Simulation summary

We ran DFT-LDA on Mo3NbS4Se4 (P3m1) and found that its average DOS within approximately ±0.4 eV of the Fermi level is 0.210 states/eV per atom.
When a sheet of C (Fmmm) (2L) is calculated with DFT-LDA, the work function Φ is 4.51 eV. In experiments on C (graphene, P63/mmc), the work function is 4.6 eV (monolayer).
We ran DFT (PBE) on the point defect Cu_Fe in MgCu2-type ZrFe2 (substituted fraction x = 1/16) and found that its average DOS within approximately ±0.4 eV of the Fermi level is 0.902 states/eV per atom, its DOS spin polarization near E_F is -17.02 %, its total magnetization of the cell is 21.1 μB and its maximum local spin moment is 1.743 μB.
We ran PET-OMat-S+D3(BJ) (machine-learned potential) on a neutral Ga-on-Al antisite (site 2 of 3) in GaAl3O6 (R3) (70-atom cell, from the pure elements) and found that its defect formation energy is 3.12 eV.